Calculated properties

| compound | space group | case | measured | theory | result |
|---|---|---|---|---|---|
| rhombohedral HfZr₂Ti₂N₅ | R3̄m, No. 166 | +1% axial strain in the [0001] direction | - | RPBE | DOS near E_F (about ±0.2 eV) 0.356 states/eV per atom |
| orthorhombic Cu₂NiSn | Cmcm, No. 63 | biaxial ε_∥ = +1%, (001) plane | unstrained Cu2NiSn (Fm-3m): volume = 13.26 Å³/atom (diffraction) | GGA-PBE | atomic volume 14 Å^3/atom |
| bcc elemental iron | Im3̄m, No. 229 | - | Debye temperature = 467 K (α, bulk) | GGA-PBEsol | Debye characteristic temperature from elastic data 519.5 K |
| monoclinic B₄N₃P | Cm, No. 8 | biaxial ε_∥ = +0.75%, (001) plane | - | optB88-vdW | hole conductivity effective mass (directional harmonic mean) 0.375 m0 |